Simulation summary

compound; symmetry; case; theory; remark; calculated VBM–CBM gap [eV]; lab value
Nb2InC MAX phase; -; -; r2SCAN; -; 0.00; band gap 0 eV (a metal, no gap)
Ge2PtSe6; C2/m; -; HSE06; -; 0.89; -
CdHgC4N4SeS3; P1; -; r2SCAN+D3(BJ)-ATM; -; 2.75; -
wolframite-type NiMoO4; -; +2% biaxial strain in the (010) plane; r2SCAN+rVV10; not the ground state; 1.51; unstrained NiMoO4 (P2/c): band gap 1.7 eV (polycrystal, 295 K, optical reflectance edge)
Al2Te5; Cmc21; +1% biaxial strain in the (001) plane; r2SCANh+SOC; -; 1.61; -
Au3Al; P-6m2; -; HISS; -; 0.00; -
Ag2CdSnSe2S2; Pm; -; HSE06; -; 0.28; -
VTaCSe2; P3m1; -0.75% biaxial strain in the (11-20) plane; rVV10; -; 0.00; -
Ga3PAsN; Imm2; -; optB88-vdW; -; 0.00; -
BaPt2Zn2; I4/mmm; +1.12% shear strain between [100] and [001]; HISS; -; 0.00; -
Al4CoNi; P2/m; -; r2SCAN; -; 0.00; -
MgRuAs; P4/nmm; -; HSE06; -; 0.00; -
Ti4W; R-3m; -; LDA; -; 0.00; -
Ta2VFeCo2; C2/m; -; HSEsol; -; 0.00; -
SrPdF6; Fm-3m; -; HSE06; -; 4.55; -
Ga2AlNP2; Imm2; -2% biaxial strain in the (001) plane; LDA; -; 0.15; -
Al2B3N5; R3m; -; HSE06; -; 4.02; -
AlBP2; P-4m2; -; rMS-RPBEl; -; 0.92; -
In6As5Sb; P-4m2; -; LDA; -; 0.00; -
TiO2-B; -; -; MVS; -; 3.31; band gap 3.0 eV (TiO2 (B), n-type)
TiSe; P4/mmm; -; r2SCAN; -; 0.00; -
SrMo2Si2C; P4/mmm; -; r2SCAN; -; 0.00; -
Ca2RhNiZn; Imm2; at 9 GPa; HSE06; -; 0.00; -
HfTiIr2Au2Ga2; P-4m2; -; SG4; -; 0.00; -